DFT results

Formula, Symmetry, System, Theory, Mean atomic volume [A^3/atom], experiment
Zr2AuB2, Cmmm, -, DFT (PBEsol), 13.9, -
Ti6HfAl, P-6m2, -0.5% biaxial strain in the (0001) plane, PET-OMat-S (machine-learned potential), 17.7, -
AlBN2, P-4m2, -, PET-OMat-S (machine-learned potential), 8.1, -
CaCd2GaAl, C2, -, PET-OMat-S (machine-learned potential), 23.1, -
Rb3SeF, Pm-3m, -, PBEsol+D3, 30.1, -
RbNa2Sc3Se6, Cm, -, DFT-LDA, 23.5, -
BaHfAs2, R-3m, -, rev-vdW-DF2, 26.9, -
YAgZn, P-6m2, -, r2SCAN meta-GGA, 21.1, -
V5W4, P-3m1, -, r2SCAN meta-GGA, 14.3, -
Cs2P2SO5, Imm2, -, HSE06 hybrid DFT, 25.2, -
TaPd2, Immm, -, rVV10, 16.3, volume 15.36 Å³/atom (diffraction)
Ce2Co2Si5Ge, Amm2, -, SevenNet-l3i5 (machine-learned potential), 16.4, -
In4PSb3, P-4m2, -, DFT (PBEsol), 32.1, -
HfZrMoRh, P4mm, external pressure of 6 GPa, DFT (PBEsol), 16.9, -
Mo3WO12, P1, +3% isotropic strain within the (001) plane, PET-OMAD-S (machine-learned potential), 13.8, -
Ta2W2Ti, P-1, -, PET-OMat-S (machine-learned potential), 17.1, -
CdZn5S4Te2, Cm, -, PET-MAD-S 1.6 (machine-learned potential), 23.4, -
Ti3MoSi2, Fmm2, -, r2SCAN meta-GGA, 15.0, -
GaAl3N2P2, P3m1, +1.5% isotropic strain within the (0001) plane, r2SCAN meta-GGA, 15.7, -
Pt3Cu, Cmmm, -, r2SCAN meta-GGA, 14.5, -
Y2Pt3AuAl2, P3m1, -, PET-OMat-S (machine-learned potential), 19.3, -
AgNCO, Cmcm, -, rVV10, 15.3, -
Ba2MgAu, P4/mmm, -, AM05, 34.8, -
YAuSi, P-62m, -, DFT-LDA, 18.6, YAuSi (P63mc): volume 20.03 Å³/atom (diffraction)